Simulation summary

We ran r2SCAN meta-GGA on the (001) surface of AuAg2Sn4 [C2/m] (16.6 Å film) and found that its near-Fermi-level density of states (DOS, window half-width ≈ 0.2 eV) is 0.385 states/eV per atom. We ran HSE06 hybrid DFT on TaNi₄Al₅ [P4/mmm] and found that its near-Fermi-level density of states (DOS, window half-width ≈ 0.2 eV) is 0.283 states/eV per atom. When a (10-10)-cut slab of Zr₃Mn₃Ge₂Si (with a thickness of about 11 Å, orientation given in the ordered crystal's own axes) is calculated with DFT (PBEsol), the near-Fermi-level density of states (DOS, window half-width ≈ 0.2 eV) is 0.862 states/eV per atom, the spin polarization near the Fermi level is -20.03 % and the maximum spin magnetic moment on a single atom is 2.764 μB. We ran r2SCAN meta-GGA on ordered W₀.₁Mo₀.₉ (101) [P4/mmm] (film thickness 9.2 Å) (remark: doubtful) and found that its near-Fermi-level density of states (DOS, window half-width ≈ 0.2 eV) is 0.767 states/eV per atom. When the (110) surface of Heusler NbNi2Ga [Fm-3m] (8.4 Å film) is calculated with DFT-LDA, the near-Fermi-level density of states (DOS, window half-width ≈ 0.2 eV) is 0.791 states/eV per atom. We ran DFT (PBEsol) on NiCu₂Si [I-4m2] and found that its near-Fermi-level density of states (DOS, window half-width ≈ 0.2 eV) is 0.436 states/eV per atom, its avg. Fermi velocity vF is 6.562 10⁵ m/s, its arithmetic mean of the Voigt and Reuss shear moduli is 56.77 GPa, its Young's modulus E in the Hill approximation is 155.1 GPa, its elastic constant C11 is 236.2 GPa and its elastic constant C12 is 160.7 GPa. We ran PBEsol+SOC on FeCr₂Se₄ (110) [C2/m] (film thickness 10.2 Å) and found that its near-Fermi-level density of states (DOS, window half-width ≈ 0.2 eV) is 0.742 states/eV per atom, its maximum spin magnetic moment on a single atom is 2.878 μB and its max. abs. orbital moment on a single atom is 0.143 μB. We ran r2SCAN meta-GGA on Pd₆ZnSi (100) [I4/mmm] (film thickness 6.1 Å) (remark: doubtful) and found that its near-Fermi-level density of states (DOS, window half-width ≈ 0.2 eV) is 0.729 states/eV per atom. When the (10-10) surface of HfRhGe [P-62m] (5.7 Å film) is calculated with r²SCAN+SOC, the near-Fermi-level density of states (DOS, window half-width ≈ 0.2 eV) is 0.650 states/eV per atom. When Ni3Sn-type UPt₃ is calculated with optB86b-vdW+SOC, the near-Fermi-level density of states (DOS, window half-width ≈ 0.2 eV) is 1.755 states/eV per atom, the maximum spin magnetic moment on a single atom is 0.872 μB and the max. abs. orbital moment on a single atom is 1.315 μB. Experiment gives it an ordered moment of 0.02 μB (for U, neutron scattering). When the (110) surface of ScZrRuIr [F-43m] (11.4 Å film) is calculated with r²SCAN+SOC, the near-Fermi-level density of states (DOS, window half-width ≈ 0.2 eV) is 0.671 states/eV per atom. We ran DFT (PBEsol) on Sc₄IrCu₂In (11-20) [R-3m] (film thickness 4.6 Å) and found that its near-Fermi-level density of states (DOS, window half-width ≈ 0.2 eV) is 0.968 states/eV per atom. When an isolated sheet of VSn₂Se₆ [P-31m] (number of layers: 1) is calculated with rev-vdW-DF2 (remark: doubtful: the cells may differ in a second way, such as a distortion that only some of them made, so their differences needn't come from the stated change), the near-Fermi-level density of states (DOS, window half-width ≈ 0.2 eV) is 0.541 states/eV per atom. When MnFe₃Co [Imm2] is calculated with DFT-LDA (remark: doubtful), the near-Fermi-level density of states (DOS, window half-width ≈ 0.2 eV) is 1.463 states/eV per atom, the spin polarization near the Fermi level is -10.10 % and the maximum spin magnetic moment on a single atom is 1.044 μB. We ran r2SCAN meta-GGA on a (110)-cut slab of Mg₄In₃Ga₂ (with a thickness of about 8 Å, orientation given in the ordered crystal's own axes) and found that its near-Fermi-level density of states (DOS, window half-width ≈ 0.2 eV) is 0.372 states/eV per atom. We ran r2SCAN meta-GGA on Ru₂RhCo₃ (11-20) [P3m1] (film thickness 7.9 Å) and found that its near-Fermi-level density of states (DOS, window half-width ≈ 0.2 eV) is 0.932 states/eV per atom, its spin polarization near the Fermi level is -25.95 % and its maximum spin magnetic moment on a single atom is 2.166 μB. We ran HSEsol on MgYAl₄ (10-10) [P-3m1] (film thickness 9.5 Å) and found that its near-Fermi-level density of states (DOS, window half-width ≈ 0.2 eV) is 0.445 states/eV per atom. We ran r2SCAN meta-GGA on CrIr₅ [P-62m] and found that its near-Fermi-level density of states (DOS, window half-width ≈ 0.2 eV) is 0.777 states/eV per atom. When IrCo (10-11) [P-3m1] (film thickness 4.4 Å) is calculated with HSE06 hybrid DFT, the near-Fermi-level density of states (DOS, window half-width ≈ 0.2 eV) is 0.467 states/eV per atom, the spin polarization near the Fermi level is 7.42 % and the maximum spin magnetic moment on a single atom is 2.236 μB. We ran DFT (PBEsol) on LuCuSi (11-20) [P6₃/mmc] (film thickness 8.1 Å) (remark: doubtful) and found that its near-Fermi-level density of states (DOS, window half-width ≈ 0.2 eV) is 0.415 states/eV per atom. When TiNiSi [P-62m] is calculated with HISS, the near-Fermi-level density of states (DOS, window half-width ≈ 0.2 eV) is 0.365 states/eV per atom. We ran r2SCAN meta-GGA on the (010) surface of Ca4AuSnN2 [Amm2] (3.5 Å film) (remark: doubtful: the cells may differ in a second way, such as a distortion that only some of them made, so their differences needn't come from the stated change) and found that its near-Fermi-level density of states (DOS, window half-width ≈ 0.2 eV) is 0.504 states/eV per atom. When the (111) surface of Sc6In2N [Fm-3m] (20.6 Å film) is calculated with DFT-LDA, the near-Fermi-level density of states (DOS, window half-width ≈ 0.2 eV) is 1.024 states/eV per atom. When Ru₅Rh (001) [C2/m] (film thickness 8.5 Å) is calculated with HSE06 hybrid DFT, the near-Fermi-level density of states (DOS, window half-width ≈ 0.2 eV) is 0.846 states/eV per atom.